First-principles data

Cd6SSe5 (R3), In substituting for Cd (site 1 of 4), 1 in 12 by r²SCAN => cell length a 7.509 Å, unit-cell parameter c 21.15 Å, average distance from the impurity site to the 4 nearest atoms 2.672 Å, volume change per atom 1.554 %
Na3AlP2 (Ibam) by r²SCAN => cell length a 6.743 Å, lattice parameter b 13.17 Å, unit-cell parameter c 5.988 Å; vs measured: a = 6.764, b = 13.176 Å (diffraction, on the paper's own axes)